α-Al by r2SCAN → volume 16 Å³ per atom [observed: volume = 16.60 Å³/atom (diffraction)]